With DFT (LDA), we obtain for ordered GeS₀.₂₅Se₀.₇₅ (Pm, #6) (under an applied pressure of 2 GPa) a calculated bandgap energy of 0.46 eV. Measurements on GeS0.25Se0.75 (alloy, Pnma) find a band gap of 1.27 eV (nanostructure, diffuse reflectance).
With DFT-PBEsol, we obtain for NbMoN₂ (Pmm2, #25) (-2.4% equibiaxial strain in (001)) a calculated bandgap energy of 0.00 eV.
With DFT-PBEsol, we obtain for Sc2GaY2N5 (I4/mmm) (remark: doubtful: the gap is so narrow that the bands may be crossed or inverted) a calculated bandgap energy of 0.12 eV.
Calculations on ordered Si₀.₅Ge₀.₅ (P6₃/mmc, #194) (+2.4% uniaxial deformation along [112̄0], cell otherwise fixed) with PBE0@PBE yield a calculated bandgap energy of 1.45 eV. In experiments on Si0.5Ge0.5 (alloy, amorphous), the optical gap is 1.43 eV (film, hydrogenated a-Si,Ge:H, about 50 at.% Ge, magnetron sputtered, Tauc plot).
Calculations on Zr2CTl (P63/mmc) (on the lattice of Zr2CSn) with PW91 yield a calculated bandgap energy of 0.00 eV.
Calculations on Ge7SeTe6 (R3) (-1.2% biaxial strain in the (0001) plane) with DFT-PBEsol yield a calculated bandgap energy of 0.34 eV.
Calculations on KLaC₂O₆ (Cm, #8) (+1.5% equibiaxial strain in (001)) with HSE06@PBE (remark: doubtful) yield a calculated bandgap energy of 7.68 eV.
Calculations on Zr₂SiN₄ (I4̄2d, #122) with DFT-PBEsol yield a calculated bandgap energy of 1.28 eV.